crystal  space group  case  functional  remark  result  measured
As2 Cu1 Ga3 Te2  P-4m2  -  GGA-PBEsol  -  bulk modulus 61 GPa  -
SnH  R-3m  -  HSE06+D3  doubtful: it relaxed to a cell whose proportions differ from the given one's by over 8%  volume 20.9 Å³ per atom  -
O2 Se1  P42/mbc  -  rVV10  without LO-TO splitting  highest zone-center phonon frequency 868 cm⁻¹  -
Cu2SnGeP4  I-4  -  HSE  doubtful: it includes the strain energy of another functional's geometry  formation energy 0.01 eV per atom  -
Hf2V3Rh  R-3m  -  SevenNet-l3i5 (machine-learned potential)  without LO-TO splitting  highest zone-center phonon frequency 281 cm⁻¹  -
Be1 Br2 Cl2 Cu2  Fmm2  -  DFT-LDA  -  mean electron effective mass 0.30 electron masses  -
Ca1 S5 Zn4  I-4m2  -  PET-OMAD-S (machine-learned potential)  -  formation energy -1.00 eV per atom  -
ordered Sn0.5Ge0.125Si0.375  Cm  -  PET-OMat-S (machine-learned potential)  -  volume 28.5 Å³ per atom  -
Al4 Pt5 W1  P4/mmm  -  SevenNet-l3i5 (machine-learned potential)  -  volume 14.8 Å³ per atom  -
Sc2NiGa3  P3m1  -  HISS  -  calculated band gap 0.00 eV  -
Zn2SSe  Pmn21  -  PBEsol+U  -  calculated band gap 1.71 eV  -
Zn4GaGe  Pmmm  -  r2SCAN+SOC  -  volume 15.8 Å³ per atom  -
NaAgSe  Cmme  -  r²SCAN  doubtful: it relaxed to a cell whose proportions differ from the given one's by over 8%  calculated smallest direct gap 2.609 eV  -
rock-salt CaSe  Fm-3m  -  optB88-vdW  -  volume 26.2 Å³ per atom  -
Mg4 Sc1 Sr1  F-43m  +2.4% uniaxial deformation along [110]  r²SCAN  without LO-TO splitting  highest zone-center phonon frequency 317 cm⁻¹  -
Be2 Li1 Na1 P2  P-3m1  -  GGA-PBEsol  -  density 2.010 g/cm³; mean distance to the nearest neighbour 2.358 Å; lattice constant a 3.642 Å; lattice constant c 7.905 Å; mean distance from the P site to its 3 nearest neighbours 2.104 Å  -
M-YTaO4  C2/c  +1% uniaxial deformation along [100]  PBE0  without LO-TO splitting  highest zone-center phonon frequency 828 cm⁻¹  unstrained YTaO4 (C2/c): highest zone-centre phonon = 825 cm⁻¹ (powder, Raman at room temperature)
Cu1 Sc1 Si1 Te4  I-4  -  DFT-LDA  -  lowest optical phonon at the zone centre (negative if imaginary) 37.54 cm⁻¹  -
Po2 Rb3 Se1 Ta1 Te1  Cm  -  GGA-PBEsol  -  hole mass (harmonic mean over directions) 0.703 m_e; highest zone-centre vibration of the computed cell 279.4 cm⁻¹; energy of mixing from Rb3TaSe2Po2 and Rb3TaTe2Po2 in the Fmm2 structure -2.249 meV/atom  -
ScSb3Se4Te2  Pm  -  r2SCAN+D3(BJ)  -  calculated band gap 0.66 eV  -
ordered MgSe0.75S0.25  Pm-3m  -  GGA-PBEsol  -  highest zone-centre vibration of the computed cell 345.6 cm⁻¹; energy of mixing from MgS and MgSe in the Fm-3m structure 15.83 meV/atom  -
Mo1 Pd4  R-3m  (0001) biaxial strain, ε = -1.5%  rSCAN  -  density of states within about 0.2 eV of the Fermi level 1.247 states/eV per atom  -
Ge2 Se6 Sn1  C2/c  -  r²SCAN  -  mean electron effective mass 0.32 electron masses  -
Sc2ZrAlC  P4/mmm  -  GGA-PBEsol  -  resistivity times mean free path, ρλ (in the basal plane) 23.70 10⁻¹⁶ Ω m²; resistivity times mean free path, ρλ (along c) 16.09 10⁻¹⁶ Ω m²; Poisson's ratio (Hill average) 0.189; longitudinal speed of sound in a polycrystal 7.722 km/s; transverse speed of sound in a polycrystal 4.782 km/s; elastic Debye temperature 601.6 K  -
Al1 La2 Pb1  Amm2  -  MACE-MPA-0 (machine-learned potential)  without LO-TO splitting  highest zone-center phonon frequency 201 cm⁻¹  -
Ge1 Na2 S3 Se1 Zn1  Cm  -  MS-B86bl  -  mean electron effective mass 0.29 electron masses  -
ordered Mg0.5Hg0.5S  P-4m2  at 2 gigapascals  PET-OMat-S (machine-learned potential)  -  mean lattice thermal conductivity at 300 K 2.531 W/(m K); lattice thermal conductivity across the c axis at 300 K 3.114 W/(m K); lattice thermal conductivity along the c axis at 300 K 1.367 W/(m K); mean lattice thermal conductivity at 300 K with a single isotope of each element 2.562 W/(m K)  -
Bi1 Mg1 P1 Si1  I212121  -  AM05  -  formation energy -0.04 eV per atom  -
Hg3 S1 Se2  P3m1  -1.6% uniaxial deformation along [11-20]  Stillinger-Weber (force field)  -  lowest optical phonon at the zone centre (negative if imaginary) 22.81 cm⁻¹  -
Al7 As2 P5  R3m  -  r²SCAN  -  formation energy -0.71 eV per atom  -
In1 Li2 S1 Sc1 Se4 Zn1  Cm  -  PET-OMat-S+D3(BJ) (machine-learned potential)  -  volume 24.1 Å³ per atom  -
Al1 Mg5 Pd1  P4/mmm  lattice parameters set to Mg5PdIn values  HSE  -  calculated band gap 0.00 eV  -